crystal	symmetry	functional	atomic volume [Å^3/atom]	observed
monoclinic ordered Sr0.6Ca0.4O	#12	DFT-LDA	15.0	-
tetragonal In-Sn-Pb compound In2SnPb	#122	DFT (PBEsol)	27.7	-
orthorhombic Ta-W-Mo compound TaWMo	#65	DFT (PBEsol)	16.1	-
monoclinic nickel vanadium telluride NiVTe4	#11	PET-OMat-S (machine-learned potential)	25.9	-
hexagonal boron nitride (BN)	#187	r²SCAN+rVV10	8.7	BN (F-43m): volume 5.91 Å³/atom (diffraction)
orthorhombic strontium hafnium ruthenium germanide SrHfRu2Ge2	#31	DFT (PBE)	19.4	-
tetragonal Al-Ag compound AlAg	#123	DFT (PBE)	17.0	AlAg (R-3m): volume 17.18 Å³/atom (diffraction)
zeta-Fe2N-type tungsten hemicarbide	-	DFT (PBEsol)	12.3	-
MgZnO2	I41/amd	rigid-ion Morse (force field)	9.3	-
tetragonal calcium titanium ruthenium oxide Ca2TiRuO6	#123	MACE-MPA-0 (machine-learned potential)	11.9	-
tetragonal Mg2SO	#123	MACE-MPA-0 (machine-learned potential)	13.9	-
orthorhombic K2WBr3Cl3	#42	DFT (PBE)	30.4	-
tetragonal sodium magnesium arsenide NaMgAs	#129	PET-OMAD-S (machine-learned potential)	22.8	volume 23.26 Å³/atom (diffraction)
Hf3WO8	P-4m2	DFT-LDA	10.2	-
monoclinic Ga2Al4AsP2Sb3	#6	PET-OMat-S (machine-learned potential)	25.7	-
PtNiGe2	Pmn21	DFT (PBE)	15.6	-